Simulation summary

Formula  Space group  Case  Functional  Volume per atom [Å^3/atom]  measured
CaSO4  F-43m, No. 216  at 2 gigapascals  DFT-PBEsol  24.3  CaSO4 (Cmcm) at ambient pressure: volume = 12.73 Å³/atom (diffraction)